DFT results

paraelectric antimony sulphoiodide in Pnma, no. 62 / B3LYP (remark: it relaxed far from the starting structure) / theoretical E_gap 2.85 eV; vs expt.: band gap = 1.88 eV
Bi12GeO20 in I23, no. 197, r²SCAN-relaxed geometry / PBE0 / theoretical E_gap 4.32 eV; vs expt.: band gap = 3.2 eV (single crystal)
rock-salt potassium fluoride, r²SCAN-relaxed geometry / G₀W₀@PBE / theoretical E_gap 10.37 eV; vs expt.: band gap = 10.7 eV (rocksalt)
Hg3Se2Br2 in C2/m, no. 12, r2SCAN+rVV10 optimized structure / HSE06 with spin-orbit coupling / theoretical E_gap 2.27 eV; vs expt.: band gap = 2.22 eV (direct)
andradite (Fe2Ca3Si3O12) / optB88-vdW / theoretical E_gap 0.97 eV
zinc-blende ZnSe in F-43m / r2SCAN+D4 / theoretical E_gap 1.91 eV; vs expt.: band gap = 2.71 eV (zincblende, 300 K)
zinc-blende beryllium monosulfide / AM05 / theoretical E_gap 3.00 eV; vs expt.: band gap = 5.5 eV
Ce6Si4S17 in P-1, no. 2 / r2SCAN+D3 / theoretical E_gap 0.59 eV; vs expt.: band gap = 2.56 eV (triclinic)
NiCO3 in R-3c / vdW-DF2 / theoretical E_gap 1.78 eV
LiF in Fm-3m / hybrid DFT (HSE06) / theoretical E_gap 11.52 eV; vs expt.: band gap = 13.7 eV (single crystal, optical absorption)
ilmenite nickel titanium trioxide in R-3, no. 148 / hybrid DFT (HSE06) / theoretical E_gap 4.41 eV
D-type dierbium trisulfide / r2SCANh (remark: 4f levels left out) / theoretical E_gap 2.37 eV; vs expt.: band gap = 2.58 eV (monoclinic, single crystal)
cobalt(II) chromite spinel, based on the r²SCAN + U crystal structure / G₀W₀@r2SCAN (remark: by VASP) / theoretical E_gap 2.69 eV; vs expt.: band gap = 2.5 eV (single crystal, 10 K, optical conductivity onset from reflectivity)
chalcostibite copper antimony disulphide in Pnma, no. 62 / revPBE+D3 / theoretical E_gap 0.67 eV; vs expt.: band gap = 1.5 eV
B2 caesium iodide, r2SCAN+rVV10 optimized structure / QSGW / theoretical E_gap 7.02 eV; vs expt.: band gap = 6.4 eV
epsilon-tellurium(IV) iodide, r2SCAN+rVV10 optimized structure / CAM-B3LYP / theoretical E_gap 4.61 eV